{"compound": "Ti4CN", "space_group": "I-4m2", "system": "(100) surface, 4.2 Å film", "method": "DFT-PBEsol", "calculated electronic band gap [eV]": 0.00}
{"compound": "rhombohedral Sn4GeSeTe4", "space_group": "R3m, rhombohedral", "system": "(11-20) facet, thickness t = 4.4 Å", "method": "DFT (LDA)", "VBM depth below vacuum [eV]": 4.95}
{"compound": "MnP-type NiSi", "space_group": "Pnma", "system": "(010) surface, 8.5 Å film", "expt.": "bulk NiSi (Pnma): band gap = 0 eV (a metal, no gap)", "method": "DFT-PBE", "calculated electronic band gap [eV]": 0.00}
{"compound": "hexagonal TiMgB4", "space_group": "P6/mmm, hexagonal", "method": "PET-MAD-S 1.6 (machine-learned potential)", "remark": "without LO-TO splitting", "ω_max(Γ) [cm-1]": 760}
{"compound": "orthorhombic GaNi2As", "space_group": "Pmn2_1, orthorhombic", "system": "(100) facet, thickness t = 3.4 Å", "method": "DFT-PBE", "remark": "doubtful: it includes the strain energy of another functional's geometry", "surface energy [J/m²]": 0.96}
{"compound": "trigonal TiZrHfN3", "space_group": "P3m1, trigonal", "method": "SCAN", "near-Fermi-level density of states (DOS, window half-width ≈ 0.4 eV) [states/eV per atom]": 0.342}
{"compound": "trigonal Mo2S2SeTe", "space_group": "P3m1, trigonal", "method": "LAK", "calculated largest eigenvalue gap in the neighborhood of the Fermi level [eV]": 0.450, "calculated E_LUMO − E_HOMO [eV]": 0.450}
{"compound": "monoclinic cesium tetrafluoridobromate(III) (CsBrF4)", "space_group": "C2/m, monoclinic", "system": "S_Br defect (site 2 of 2), 1 in every 4 substituted", "method": "revPBE", "remark": "doubtful: it includes the strain energy of another functional's geometry", "substitution energy [eV]": -0.79}